With PBEsol, we obtain for pyrochlore Lu2V2O7 (+2.4% uniaxial deformation along [110]) a magnetization M of 0.18 μB per atom. When Lu2V2O7 (Fd-3m) is measured, the net moment is 0.176 μB/atom (at 5 K, by magnetisation measurements, on a polycrystal).
With r2SCAN+rVV10, we obtain for Hf2ZrS3Te3 (P3m1) a formation energy per atom of -1.41 eV per atom.
Calculations on Li12Bi3Sb (Pm-3m) with LDA yield an average volume per atom of 17.4 Å³/atom.
Calculations on MgSc3Fe2 (P4/mmm) with optB88-vdW yield a calculated energy band gap of 0.00 eV.
With PBEsol, we obtain for LiAg4Br5 (I4/m) an average volume per atom of 22.5 Å³/atom.
Calculations on C49 titanium disilicide (+1.5% uniaxial deformation along [001]) with WC yield an electronic DOS in a window of about ±0.2 eV centered on the Fermi energy of 0.271 states/eV per atom.
Calculations on YTeBr (Pmmn) (ε_biax = +1% in the (001) plane) with r2SCAN+rVV10 yield an E_strain of 1.873 meV per atom and a ⟨σ∥⟩ (tension positive) of 0.871 GPa.
With PBEsol, we obtain for Zn5SSe4 (I-4m2) an incompressibility of 68 GPa.